crystal  symmetry  functional  minimum direct band gap (QSGW) [eV]  experiment
Tl4SiO4 (thallium orthosilicate)  I41/a  QSGW  4.80  -
orthorhombic lithium gallium sulfide  -  QSGW  5.55  band gap = 3.93 eV (300 K, optical absorption)
RbK2P  Fm-3m  QSGW  2.68  -
Si2BAs  I-42d  QSGW  0.94  -
Al2WO6  P42/mnm  QSGW  4.63  -
AgCdTeI  P3m1  QSGW  2.62  -